Calculated properties

r2SCAN gives MgHg2Te3 in I-4m2 an enthalpy of formation of -0.47 eV/atom.
PBEsol predicts that Vac_{Cu}^× in stannite CuZn2InSe4 (32-atom cell) has an average outward movement of the atoms coordinating the defect site of -0.123 Å and a maximum host-atom displacement of 0.123 Å.
PBE predicts that the (001) surface of karrooite (MgTi2O5) in Cmcm (10.1 Å film) has an IP of 6.13 eV.
PBE gives sudburyite (PdSb) in P63/mmc a volume per atom of 21.6 Å³/atom. As measured, it has a volume of 20.10 Å³/atom (diffraction).
PBE predicts that the (100) facet of IrPtO4 in Cmmm, orthorhombic (6.4 Å film) has a near-Fermi-level density of states (DOS, window half-width ≈ 0.2 eV) of 0.598 states/eV per atom.
HSE06@PBE gives a sheet of Al5InTe3Se3 (remark: doubtful) an IP of 5.73 eV.
r2SCAN predicts that Pb2STe in Pmm2 has a calculated energy band gap of 0.80 eV.
PBEsol gives zinc-blende FeN in F-43m an enthalpy of formation of -0.30 eV/atom.
PBE gives the (010) surface of InGa4AlN6 in Cm (14.7 Å film) an electron affinity of 4.42 eV.
rev-vdW-DF2 predicts that FeB-type titanium monosilicide (remark: doubtful: it includes the strain energy of another functional's geometry) has an enthalpy of formation of -0.76 eV/atom. In experiments on it, the formation enthalpy is -39.2 kcal/mol (orthorhombic).
PBE predicts that the (010) facet of TaNbBi2 in Imm2, orthorhombic (7.8 Å film) has an average nearest-neighbor distance of 2.832 Å, a film thickness measured between the outermost atomic centers of 8.508 Å and a closest atom–atom distance of 2.589 Å.
LDA predicts that an atomically thin sheet of CoSnCl6 in R3, rhombohedral (2 layers) has a near-Fermi-level density of states (DOS, window half-width ≈ 0.2 eV) of 0.815 states/eV per atom, a spin polarisation in the vicinity of the Fermi level of -99.86 % and a maximum local spin moment of 2.442 μ_B.